LaSbSiO$_{6}$ [P312] by DFT-r2SCAN => calculated density 5.61 g/cm³, energy relative to the most stable decomposition products 35 meV atom⁻¹, E$_{coh}$ 5.82 eV per atom
Sr$_{2}$K$_{2}$Te$_{3}$ [R$\bar{3}$m] by vdW-DF-cx => volume 38.5 Å^3/atom
Al$_{2}$CuAgS$_{4}$ [I$\bar{4}$] by DFT-r2SCAN => ΔE$_{f}$ -0.93 eV per atom
(107) Cr$_{2}$Ti surface [I4/mmm] by DFT-r2SCAN => surface energy γ 2.24 J/m²
W$_{2}$Co$_{2}$Rb$_{4}$N$_{7}$ [P$\bar{1}$] by DFT-HSE06 => calculated smallest direct gap 1.81 eV
GaIn$_{2}$As$_{3}$ [Cmc2$_{1}$] by r2SCAN+rVV10 => volume 26.1 Å^3/atom
Ga$_{2}$CuAsSe$_{2}$ [I$\bar{4}$m2] by DFT-r2SCAN => ΔE$_{f}$ -0.52 eV per atom
AgYSe$_{2}$ [P$\bar{4}$2$_{1}$m] by DFT-r2SCAN => calculated bandgap energy 1.36 eV
Nb$_{4}$MgLi$_{2}$O$_{8}$ [P2/m] by DFT-r2SCAN => volume 10.3 Å^3/atom
AlMoSi [P3$_{2}$12] by DFT-r2SCAN => volume 14.2 Å^3/atom
Al$_{4}$Ni$_{5}$Ge$_{2}$ [P$\bar{3}$m1] by DFT-r2SCAN => calculated density 6.53 g/cm³, energy relative to the most stable decomposition products 51 meV atom⁻¹, E$_{coh}$ 4.61 eV per atom, DOS(E$_{F}$) 0.26 per eV per atom
SnPbAu$_{6}$ [P4/nmm] by DFT-PBEsol => bulk modulus B 84 GPa
Al$_{3}$PSe$_{3}$ [Pmm2] by DFT-HSE06 => p-type Fermi surface complexity factor calculated with the HSE06 hybrid functional 3.7, m$_{h}$* in the lightest direction (HSE06) 0.32 m_0, HSE06 hole effective mass along the heaviest direction 39.07 m_0, smallest HSE06 direct gap between the top two valence bands near the band edge 0.95 eV, assured p-type complexity factor at the HSE06 level 3.1, assured valence-band density of states effective mass at the HSE06 level 1.74 m_0
Ta$_{2}$Sr$_{2}$O$_{7}$ [Cmcm] by DFT-r2SCAN => calculated density 6.99 g/cm³, energy relative to the most stable decomposition products -11 meV atom⁻¹, E$_{coh}$ 6.91 eV per atom
Au$_{2}$PtSe$_{4}$ [P2/m] by r2SCAN+D4 => ΔE$_{f}$ -0.21 eV per atom
(011) Bi$_{2}$BaTe$_{4}$ surface [Pnma] by r2SCAN+rVV10 => surface energy γ 0.48 J/m²
InSc$_{8}$Se$_{6}$S$_{6}$ [Pm] by DFT-r2SCAN => bulk modulus B 43 GPa
BiGa$_{8}$As$_{7}$ [F$\bar{4}$3m] by r2SCAN+rVV10 => volume 23.5 Å^3/atom
Pt$_{2}$K$_{5}$H$_{2}$S$_{4}$O$_{12}$ICl$_{4}$ [Cm] by DFT-r2SCAN => volume 19.9 Å^3/atom
Co$_{2}$FeGe$_{4}$ [C2/m] by DFT-HSE06 => calculated bandgap energy 0.71 eV
Zn(NH2)2 [I-42d] by DFT-HSE06 => volume 10.3 Å^3/atom [experiment: Zn(NH2)2 (I41/acd): volume 8.73 Å³/atom (diffraction)]
(100) Cs$_{3}$KTe$_{2}$O$_{6}$ surface [P$\bar{1}$] by band alignment (HSE06, as a correction to r2SCAN+rVV10) (remark: about 0.7 eV less on a face of like energy) => minimum band offset relative to silicon (HSE06) -0.18 eV, HSE06 valence band offset E$_{v}$(Si) − E$_{v}$(material) for the most stable surface -0.18 eV
CuNaO$_{2}$ [C2/m] by DFT-PBEsol => modulus of rigidity 32 GPa, Young's modulus 84 GPa
V5Si3 [I4/mcm] by DFT-r2SCAN => bulk modulus B 208 GPa